Computed values

PET-OMAD-S (machine-learned potential) gives Ir3 Ru1 (space group #221) an average volume per atom of 13.9 Å^3/atom.

SG4 gives C1 Ge4 Si3 (space group #6) (-1.2% biaxial strain in the (100) plane) an average volume per atom of 18.0 Å^3/atom.

When unstrained HfO2 (P21/c) is measured, the volume is 11.53 Å³/atom (diffraction). PET-OMAD-S (machine-learned potential) gives HfO2 (space group Pca21) (-2% biaxial strain in the (100) plane) an average volume per atom of 10.6 Å^3/atom.

SevenNet-l3i5 (machine-learned potential) gives Nb1 Ru6 Si4 W1 (space group #139) an average volume per atom of 13.9 Å^3/atom.

r2SCAN+rVV10+SOC predicts that Ta3Mn3Ir3Al2Tl (space group Imm2) (-1.5% biaxial strain in the (001) plane) has an average volume per atom of 14.3 Å^3/atom.

BEEF-vdW gives Al4NAs2Sb (space group I-4) an average volume per atom of 20.9 Å^3/atom.

HSE06 hybrid DFT gives Al3 Cu1 Lu2 (space group #156) an average volume per atom of 19.7 Å^3/atom.

GFN1-xTB (tight binding) gives In5P4Sb (space group Imm2) an average volume per atom of 27.8 Å^3/atom.

GGA-PBEsol predicts that Rh1 W1 (space group #51) (+1.2% biaxial strain in the (010) plane) has an average volume per atom of 14.7 Å^3/atom.

HSE06 hybrid DFT predicts that Ag2 Cu3 Sr1 (space group #44) has an average volume per atom of 18.8 Å^3/atom.

r2SCAN meta-GGA predicts that Ga5 N3 P2 (space group #166) has an average volume per atom of 12.1 Å^3/atom.

GGA-PBEsol predicts that Nb1 Pt2 Ta7 (space group #38) has an average volume per atom of 17.1 Å^3/atom.

Experiment gives SiSe2 (Ibam) at ambient pressure a volume of 28.25 Å³/atom (diffraction). HSE06 hybrid DFT predicts that silicon diselenide (SiSe2) (space group #122) (at 3 GPa) has an average volume per atom of 23.8 Å^3/atom.

r2SCAN meta-GGA gives Mg1 Ti2 (space group #139) an average volume per atom of 18.8 Å^3/atom.

As measured, K2OsO2Cl4 (I4/mmm) has a volume of 23.76 Å³/atom (diffraction). r2SCAN+D3(BJ)-ATM gives K2OsO2Cl4 (space group I4/mmm) an average volume per atom of 22.9 Å^3/atom.

In the lab, Al5C3N (P63mc) shows a volume of 11.22 Å³/atom (diffraction). PET-OMAD-S (machine-learned potential) gives Al5C3N (space group P63mc) an average volume per atom of 11.3 Å^3/atom.

r2SCAN meta-GGA predicts that Ga5 In1 P6 (space group #25) has an average volume per atom of 21.1 Å^3/atom.

GGA-PBEsol predicts that Sr2CuO4 (space group I4/mmm) has an average volume per atom of 12.8 Å^3/atom.

SCAN+rVV10 predicts that Ge1 Pd1 Ta1 (space group #187) has an average volume per atom of 15.3 Å^3/atom.

r2SCAN meta-GGA gives In5Ga2P5As2 (space group R3m) (+0.75% biaxial strain in the (0001) plane) an average volume per atom of 25.2 Å^3/atom.

vdW-DF-cx predicts that Ir4N (space group Pm-3m) has an average volume per atom of 13.2 Å^3/atom.

PET-MAD-S 1.6 (machine-learned potential) gives PtN2 (space group Pa-3) (+0.8% biaxial strain in the (001) plane) an average volume per atom of 9.5 Å^3/atom.

r2SCAN meta-GGA gives ZrMn3CoCu (space group R3m) (remark: doubtful: it relaxed to a cell whose proportions differ from the given one's by over 8%) an average volume per atom of 14.6 Å^3/atom.

MS-PBEl gives Ga3AsS2 (space group Immm) an average volume per atom of 18.3 Å^3/atom.